* Ca$_4$Sb$_2$Te (space group I-42d, #122): HSE lattice thermal conductivity along the a axis at 300 K from the Boltzmann transport equation with HSE06 1.44 W m⁻¹ K⁻¹, lattice thermal conductivity κ$_b$ at 300 K from HSE06 BTE calculations 1.44 W m⁻¹ K⁻¹, HSE06 κ$_{ph}$(300 K) along the crystallographic c axis from the Peierls–Boltzmann equation 1.64 W m⁻¹ K⁻¹, phonon mean free path at 50% cumulative lattice thermal conductivity at 300 K (BTE, HSE06) 18.5 nm, direction-averaged LTC in the isotopically pure limit at 300 K (phonon BTE at the HSE06 level) 1.52 W m⁻¹ K⁻¹, fraction of the scattering of heat-carrying phonons arising from four-phonon (4ph) processes in an HSE06 Boltzmann transport calculation at 300 K 6.2 %
* CsLi3Te2 (space group C2/m): r²SCAN shear elastic modulus 11 GPa, E 27 GPa
* Ta3GaSi (space group Pmc21): r²SCAN density 13.29 g cm⁻³, energy relative to the most stable decomposition products 28 meV per atom, crystal binding energy relative to isolated atoms 6.79 eV atom⁻¹, density of states at the Fermi level 0.25 per eV per atom
* FeCaSi$_4$O$_{10}$ (space group P4/ncc, #130): r²SCAN+U formation energy -3.0 eV atom⁻¹
* Sr2In2S5 (space group P-3m1): rev-vdW-DF2 density 3.84 g cm⁻³, energy relative to the most stable decomposition products 85 meV per atom
* ScInS3 (space group Cmc21): HSE calculated minimum vertical gap between the valence and conduction bands 3.07 eV, calculated band gap with SOC 2.97 eV, density 3.37 g cm⁻³, energy relative to the most stable decomposition products 30 meV per atom
* Al$_2$CS (space group I-42d, #122): r²SCAN's bands fitted to HSE06's (with spin-orbit coupling) E$_{CBM}$ − E$_{VBM}$ of the bands used (HSE06+SOC) 2.50 eV
* thallium monoiodide (TlI) (space group Fm-3m, #225): a learned potential, harmonic, on a structure that the potential relaxed and DFT didn't lowest Γ-point optical phonon frequency from a machine-learned potential (negative if imaginary) 59 cm^-1, maximum phonon frequency at Γ from a machine-learned interatomic potential (no NAC) 59 cm^-1, lowest phonon frequency at cell-doubling wavevectors from a machine-learning potential (negative if imaginary) 12 cm^-1, most negative phonon frequency (MLIP, 0 if no imaginary modes) 0 cm^-1, highest phonon frequency from a machine-learned interatomic potential 97 cm^-1, mean phonon frequency ⟨ω⟩ (MLIP) 49 cm^-1; vs measured: TlI (CsCl type, Pm-3m): zone-centre TO phonon = 52 cm⁻¹
* IrSbS (space group Pca2$_1$, #29): rev-vdW-DF2 calculated VBM–CBM gap 1.0 eV
* ZnCaO$_2$ (space group R-3m, #166): r²SCAN r2SCAN phonon thermal conductivity in the a direction at 300 K from Boltzmann transport theory 4.45 W m⁻¹ K⁻¹, κ$_L$ along b at 300 K (r2SCAN, phonon BTE) 4.45 W m⁻¹ K⁻¹, lattice thermal conductivity along the c axis at 300 K (BTE, r2SCAN) 3.26 W m⁻¹ K⁻¹, phonon mean-free-path at a normalised accumulated thermal conductivity of 0.5 at 300 K (Peierls–Boltzmann equation, r²SCAN) 2.9 nm, isotopically pure average lattice thermal conductivity at 300 K (r2SCAN, BTE) 4.08 W m⁻¹ K⁻¹, four-phonon scattering rate of heat-carrying phonons normalized to their total rate at 300 K (Boltzmann equation, r2SCAN functional) 22.0 %
* GaHf$_4$Si (space group P4/mcc, #124), (332) facet: r²SCAN surface formation energy 2.2 J/m²
* Al6IrO12 (space group R-3), temperature: 300: Boltzmann equation in the hybrid HSE06 average phonon linewidth as a percentage of frequency at 300 K from a BTE calculation at the HSE06 level 1.85 %, HSE06 BTE fraction of phonon thermal conductivity arising from intermode tunneling at 300 K 10.05 %
* gallium monosulfide (GaS) (space group R3m, #160): r²SCAN+D4 formation energy -0.8 eV atom⁻¹; vs measured: GaS (P63/mmc): formation enthalpy = -209.2 kJ/mol (298 K)
* tetragonal thallium indium telluride: DD-r²SCANH with spin-orbit coupling calculated VBM–CBM gap 1.0 eV; vs measured: band gap = 0.86 eV (indirect)
* Al2GeTe (space group I-42d): G0W0 with spin-orbit coupling calculated VBM–CBM gap 1.7 eV
* Zn$_4$TeSe$_3$ (space group R3m, #160): r²SCAN density 5.38 g cm⁻³, energy relative to the most stable decomposition products 23 meV per atom, crystal binding energy relative to isolated atoms 2.72 eV atom⁻¹
* Tb$_2$CaS$_4$ (space group Fd-3m, #227): r²SCAN shear elastic modulus 16 GPa, E 45 GPa
* Fe5Al4Si (space group C2/m): r²SCAN V/N 12 Å³/atom
* GaCu$_3$Na$_4$O$_8$ (space group C2/m, #12): r²SCAN+U formation energy -1.4 eV atom⁻¹
* pyrochlore erbium hafnate, element: Er, at: L: r²SCAN, harmonic RMS displacement of Er along one axis at 0 K (r2SCAN) 0.0376 angstrom, RMS displacement of Er along one axis at 298 K (r2SCAN) 0.104 angstrom
* NiGd (space group Cmcm, #63): GGA-PBEsol mean spin polarisation of the phonon-limited current -13 %, highest spin polarisation of the phonon-limited conductivity along any direction 18 %, absolute value of the average spin polarisation of the phonon-limited current 13 %, phonon contribution to the resistivity at T = 300 K along the best-conducting axis 16.43 micro-ohm cm
* BiHg$_3$Cs (space group Cmcm, #63), (110) facet: r²SCAN+rVV10 vacuum work function 3.9 eV
* strontium metatantalate (SrTa$_2$O$_6$) (space group Pnma, #62): HSE calculated minimum vertical gap between the valence and conduction bands 4.82 eV, calculated band gap with SOC 4.81 eV, density 7.63 g cm⁻³, energy relative to the most stable decomposition products -28 meV per atom; vs measured: band gap = 4.4 eV (orthorhombic), band gap = 4.4 eV (powder, diffuse-reflection absorption spectroscopy)
* CdCuAgSiTe$_4$ (space group I-4, #82): phonons at Γ and the response to a field (r²SCAN+rVV10) static relative permittivity supplied to AMSET 12.4, effective polar-mode energy E$_{po}$ 18 meV